DFT results

Ni2YCa (P4/mmm) was studied in DFT (r2SCAN) (remark: without LO-TO splitting), where its highest-frequency Γ mode without LO–TO splitting equals 218 cm-1.

PdCo8 (I4/mmm) (+3% biaxial strain in the (001) plane) was studied in SevenNet-0 (machine-learned potential) (remark: without LO-TO splitting), where its highest-frequency Γ mode without LO–TO splitting equals 255 cm-1.

Within DFT (PBEsol), Ge2SnN4 (R3m) (remark: without LO-TO splitting) is found to have a highest-frequency Γ mode without LO–TO splitting of 841 cm-1.

W3Ti2V (P4/mmm) was studied in DFT (r2SCAN) (remark: without LO-TO splitting), where its highest-frequency Γ mode without LO–TO splitting equals 274 cm-1.

Within DFT (PBEsol), IrBa2O4 (I4/mmm) ([100]–[001] shear strain: +3.6%) (remark: without LO-TO splitting) is found to have a highest-frequency Γ mode without LO–TO splitting of 593 cm-1.

BiNO2F6 (Cmmm) was studied in rVV10 (remark: without LO-TO splitting), where its highest-frequency Γ mode without LO–TO splitting equals 2317 cm-1.

In the lab, unstrained BiVO4 (C2/c) shows a highest zone-centre phonon of 831 cm⁻¹ (295 K, Raman scattering). Within DFT (PBEsol), tetragonal scheelite BiVO4 (I41/a) (+2% biaxial strain in the (001) plane, other dimensions held) (remark: without LO-TO splitting) is found to have a highest-frequency Γ mode without LO–TO splitting of 789 cm-1.

RuSrP (P4/nmm) (-1.6% equibiaxial strain in (001)) was studied in DFT (r2SCAN) (remark: without LO-TO splitting), where its highest-frequency Γ mode without LO–TO splitting equals 377 cm-1.

wurtzite cadmium selenide was studied in DFT (r2SCAN) (remark: without LO-TO splitting), where its highest-frequency Γ mode without LO–TO splitting equals 184 cm-1.

Y2AlInO6 (P21/c) was studied in DFT (PBEsol) (remark: without LO-TO splitting), where its highest-frequency Γ mode without LO–TO splitting equals 647 cm-1.

AgInGa4S4Se4 (P-42m) (+2.25% shear strain between [110] and [001]) was studied in DFT (PBEsol) (remark: without LO-TO splitting), where its highest-frequency Γ mode without LO–TO splitting equals 337 cm-1.

ZnMnIn2F6 (Fm-3m) (-2% equibiaxial strain in (110)) was studied in DFT (PBEsol) (remark: without LO-TO splitting), where its highest-frequency Γ mode without LO–TO splitting equals 471 cm-1.

Within DFT (PBEsol), V4Ni (C2/m) (on the lattice of V4Rh) (remark: without LO-TO splitting) is found to have a highest-frequency Γ mode without LO–TO splitting of 260 cm-1.

Within DFT (PBEsol), CuCa2Si (Fm-3m) (remark: without LO-TO splitting) is found to have a highest-frequency Γ mode without LO–TO splitting of 239 cm-1.

Within DFT (PBEsol), WAg3 (Pmmm) (remark: without LO-TO splitting) is found to have a highest-frequency Γ mode without LO–TO splitting of 186 cm-1.

Within DFT (r2SCAN), ZrTaN (P4/nmm) (remark: without LO-TO splitting) is found to have a highest-frequency Γ mode without LO–TO splitting of 485 cm-1.

Within DFT (PBEsol), GaTi4Ge (P4/mmm) (remark: without LO-TO splitting) is found to have a highest-frequency Γ mode without LO–TO splitting of 302 cm-1.

Al3ZnSr2 (Cm) was studied in DFT (PBEsol) (remark: without LO-TO splitting), where its highest-frequency Γ mode without LO–TO splitting equals 298 cm-1.

Within DFT (PBEsol), Li3NbO4 (lithium orthoniobate) (I4/mmm) (remark: without LO-TO splitting) is found to have a highest-frequency Γ mode without LO–TO splitting of 683 cm-1.

Within DFT (PBEsol), AgScGeS4 (I-4) (remark: without LO-TO splitting) is found to have a highest-frequency Γ mode without LO–TO splitting of 372 cm-1.

Within hybrid DFT (HSE06), Al3In2As2Sb3 (R3m) (-1.5% equibiaxial strain in (0001)) (remark: without LO-TO splitting) is found to have a highest-frequency Γ mode without LO–TO splitting of 367 cm-1.

AlCuPd2 (Cmmm) was studied in DFT (PBEsol) (remark: without LO-TO splitting), where its highest-frequency Γ mode without LO–TO splitting equals 282 cm-1.

Within DFT (PBEsol), CaPb2F6 (Immm) (remark: without LO-TO splitting) is found to have a highest-frequency Γ mode without LO–TO splitting of 333 cm-1.

Within PET-MAD-S 1.6 (machine-learned potential), Sn3HgPb2Se6 (C2/m) (-3% strain along [010], no Poisson relaxation) (remark: without LO-TO splitting) is found to have a highest-frequency Γ mode without LO–TO splitting of 185 cm-1.